{"formula": "copper gallium oxide", "sg": "#6", "xc": "GGA-PBEsol", "V/N [A^3/atom]": 11.5, "experiment": "CuGaO2 (R-3m): volume 11.32 Å³/atom (diffraction)"}